First-principles data

Within r2SCAN+rVV10, YBiIn2O6 (I4/mmm) is found to have a volume of 12.8 Å³ per atom. LiCuAl2S4 (I-4, tetragonal) was studied in r2SCAN, where its volume equals 18.9 Å³ per atom. Within r2SCAN, TlPd2TiO5 (P-3m1, trigonal) is found to have a volume of 16.4 Å³ per atom. Within r2SCAN, Hf12Zr3CrC16 (Im-3m, cubic) is found to have a volume of 12.4 Å³ per atom. Ba3O2(O2) (C2/m) was studied in r2SCAN, where its volume equals 19.4 Å³ per atom. Al4Si3 (Pmma) was studied in r2SCAN, where its volume equals 17.9 Å³ per atom. Ti2GeO5 (P2_1/c, monoclinic) was studied in r2SCAN+U, where its volume equals 11.9 Å³ per atom. Within r2SCAN+rVV10, In2SbSe5 (Pm, monoclinic) is found to have a volume of 27.5 Å³ per atom. α-Cu2P2O7 was studied in r2SCAN+rVV10, where its volume equals 11.0 Å³ per atom. Experiment gives it a volume of 10.97 Å³/atom (diffraction). Within r2SCAN, Sm2Mn2Co15 (R-3m, rhombohedral) is found to have a volume of 13.1 Å³ per atom. Within r2SCAN+U, Y2NiSiO6 (Pnma) is found to have a volume of 12.6 Å³ per atom. Mn2Cu3Al (R-3m, rhombohedral) was studied in r2SCAN, where its volume equals 13.3 Å³ per atom. Within r2SCAN+rVV10, Zr3B2P8O24F10 (P-1, triclinic) is found to have a volume of 12.6 Å³ per atom. AlSnN (R-3m, rhombohedral) was studied in r2SCAN+rVV10, where its volume equals 17.6 Å³ per atom. Within r2SCAN+rVV10, BaSnNbN3 (Pna21) is found to have a volume of 19.0 Å³ per atom. Within r2SCAN+rVV10, Ni3GaP3 (P6_3/mmc, hexagonal) is found to have a volume of 13.3 Å³ per atom.